Simulation summary

According to vdW-DF-cx, Al₂BP₃ [#156] (-1.5% (0001) biaxial strain) has a cell volume per atom of 17 Å3/atom.
According to r²SCAN-L, PtPd₂ [#63] has a cell volume per atom of 15 Å3/atom.
According to PET-OMat-S (machine-learned potential), TiNb3C2N2 [P4/mmm] has a cell volume per atom of 11 Å3/atom.
At the r2SCAN meta-GGA level, ScGaF6 [Fm-3m] shows a cell volume per atom of 15 Å3/atom.
At the DFT (PBEsol) level, AuAg₄Sn [#12] shows a cell volume per atom of 18 Å3/atom.
When Zr2Ni2Sn (P4/mbm) is measured, the volume is 17.05 Å³/atom (diffraction). According to HISS, Zr₂Ni₂Sn [#65] has a cell volume per atom of 17 Å3/atom.
In experiments on BP (F-43m) at ambient pressure, the volume is 11.68 Å³/atom (diffraction). At the DFT (PBEsol) level, boron phosphide [#194] (pressurized to 2 GPa) shows a cell volume per atom of 10 Å3/atom.
According to SCAN, LiYAuAl [#216] has a cell volume per atom of 18 Å3/atom.
At the DFT (PBEsol) level, Hf₂GaSb₃ [#115] (pressurized to 4.5 GPa) shows a cell volume per atom of 21 Å3/atom.
According to SCAN+rVV10, Li₂AcBSe₃S [#8] has a cell volume per atom of 21 Å3/atom.
According to BEEF-vdW, Sc₃Co₆AlIn₂ [#12] has a cell volume per atom of 15 Å3/atom.
Measurements on BaAl2O4 (P6322) find a volume of 14.88 Å³/atom (diffraction). According to rigid-ion Morse (force field), barium aluminate [#182] has a cell volume per atom of 15 Å3/atom.